r²SCAN+rVV10 gives monoclinic Mg₄HfTiO₈ (space group C2/m) a ΔH_f of -3.24 eV/atom.

PBEsol predicts that rhombohedral CdZn₄S₅ (space group R3m) (+3% shear strain between [0001] and [1-100]) has a CBM effective mass of 0.16 m0.

optB88-vdW predicts that orthorhombic Ta₂NbTiSi₄ (space group Pmm2) (remark: doubtful: it includes the strain energy of another functional's geometry) has a ΔH_f of -0.25 eV/atom.

PBEsol predicts that orthorhombic Al₄P₂AsSb (space group Pmm2) has a ΔH_f of -0.38 eV/atom.

PBE predicts that tetragonal SrTi₂ZrO₆ (space group P4/mmm) (remark: doubtful) has a net spin moment of 0.03 μB per atom.

PBE gives Cr4OS3Cl4 (space group Pmm2) (remark: doubtful: the gap is so narrow that the bands may be crossed or inverted) a calculated E_gap of 0.14 eV.

r2SCAN gives TiN (space group Fm-3m) (on the lattice of HfN) a DOS within ~0.2 eV of E_F of 0.556 states/eV per atom and an average band velocity magnitude at E_F of 5.720 10⁵ m/s.

LDA gives tetragonal CuAuSb (space group P4/nmm) (remark: doubtful) a DOS within ~0.4 eV of E_F of 0.363 states/eV per atom.

MACE-MPA-0 (machine-learned potential) gives tetragonal Cu₂CdSiSe₄ (space group I4̄) a ΔH_f of -0.38 eV/atom.

PBE predicts that B3 AlAs (-2% biaxial strain in the (001) plane) has a frequency of the lowest Γ-point optical mode (negative values denote imaginary frequencies) of 352.7 cm-1 and an average high-frequency dielectric constant of 9.432. When unstrained AlAs (zincblende, F-43m) is measured, the electronic permittivity is 8.16.

PBEsol gives hexagonal MnBC (space group P6̄m2) a net spin moment of 1.17 μB per atom.

AM05 predicts that monoclinic NaCrO₂ (space group C2/m) has a net spin moment of 0.00 μB per atom.

HSE06@PBE gives tetragonal Li₂SrTaNbO₇ (space group P4/nmm) a calculated E_gap of 3.56 eV.

LDA gives alpha-cristobalite SiO₂ an atomic volume of 13.9 Å³ per atom. In the lab, it shows a volume of 14.11 Å³/atom (10 K, diffraction).

PET-OMat-S (machine-learned potential) gives trigonal RbAgCl₂ (space group P3̄m1) (remark: without LO-TO splitting) an ω_max(Γ) of 165 cm-1.

optB88-vdW predicts that trigonal TaMoS₃Se (space group P3̄m1) (remark: doubtful: it includes the strain energy of another functional's geometry) has a ΔH_f of -1.02 eV/atom.

CHGNet 0.3.0 (machine-learned potential) gives rhombohedral MgHgSe₂ (space group R3m) (at 4.5 GPa) (remark: doubtful: it relaxed to a cell whose proportions differ from the given one's by over 8%) an atomic volume of 26.3 Å³ per atom.

PBE predicts that orthorhombic Hf₂SiNb₂N₅ (space group Immm) has a ΔH_f of -1.04 eV/atom.

HSE06@PBE predicts that trigonal Ga₃PAs₂ (space group P3m1) (at 4 GPa) has a calculated E_gap of 1.39 eV.

PBE+D3(BJ) predicts that tetragonal CdSnO₂ (space group P4mm) has an atomic volume of 17.0 Å³ per atom.

HSE03 gives tetragonal ScY₂AlN₄ (space group P4̄2m) a calculated E_gap of 1.74 eV.

MACE-MPA-0 (machine-learned potential) predicts that Fe13Sn3 (space group Pm-3m) (at 5 GPa) has an atomic volume of 12.9 Å³ per atom.

PET-OMat-S (machine-learned potential) gives SC16 GaAs (space group Pa-3) (at 1 GPa) a frequency of the lowest Γ-point optical mode (negative values denote imaginary frequencies) of 61.64 cm-1.

SevenNet-0 (machine-learned potential) predicts that Sc2InGaO6 (space group P1) (P1 order with 57% unlike pairs) has a polycrystalline shear modulus in the Voigt-Reuss-Hill approximation of 44.31 GPa, an E_Hill of 118.1 GPa, an ω_max(Γ) of the simulation cell of 659.0 cm-1, a ν (Hill average) of 0.333, a polycrystalline longitudinal elastic wave velocity v_l of 5.974 km/s and a shear sound speed (polycrystalline) of 2.990 km/s.

PBE predicts that IrPd3GeSi3 (space group Pm) (remark: doubtful: it includes the strain energy of another functional's geometry) has a ΔH_f of -0.51 eV/atom.

PBE gives In2GaN2As (space group P3m1) (+1% uniaxial strain along [0001]) an atomic volume of 18.4 Å³ per atom.

LDA predicts that tetragonal ZnCdTe₂ (space group P4̄m2) (at 1.5 GPa) has an atomic volume of 28.7 Å³ per atom.

PET-OMat-S (machine-learned potential) gives Mn2SbAs (space group P-6m2) a ΔH_f of -0.11 eV/atom.

PBEsol gives rhombohedral PtFe (space group R3̄m) (-3% biaxial strain in the (0001) plane, other dimensions held) (remark: not the ground state) a calculated E_gap of 0.00 eV. In the lab, unstrained PtFe (P4/mmm) shows a band gap of 0 eV (metallic, no gap).

rev-vdW-DF2 predicts that trigonal Al₂Ga₂N₃As (space group P3m1) has a calculated E_gap of 0.00 eV.

LDA predicts that B2 AuZn (space group Pm-3m) (-3.6% biaxial strain in the (001) plane) has a DOS within ~0.2 eV of E_F of 0.232 states/eV per atom, an average band velocity magnitude at E_F of 15.18 10⁵ m/s and a mean in-plane stress (negative in compression) of -0.565 GPa.

r²SCAN+D3(BJ) gives trigonal Sb₃B₅N₈ (space group P3m1) a density ρ of 4.714 g/cc, an average distance from each atom to its closest neighbor of 1.773 angstrom, a lattice constant a of 2.744 angstrom, a c-axis lattice parameter of 28.70 angstrom and an average distance from the Sb site to its first coordination shell of 2.142 angstrom.